Calculated properties

Compound  Symmetry  experiment  Theory  Result
Cu2Nb8O21  C2/m  band gap 1.65 eV (powder, UV-vis diffuse reflectance)  HSE06  theoretical band gap 2.11 eV
BiIn3O6  Ia-3  -  r2SCAN  shear modulus 54 GPa; Young's modulus 146 GPa
Ti2CCl2  R-3m  -  r²SCAN+rVV10  volume 15.4 Å³/atom
LiMg2AlTeSe3  R-3m  -  r²SCAN+rVV10  formation energy -1.18 eV/atom